EuGe2-type barium disilicide (2 GPa) was studied in TM, where its volume equals 23.6 Å³ per atom. Measurements on BaSi2 (P-3m1) at ambient pressure find a volume of 25.20 Å³/atom (diffraction).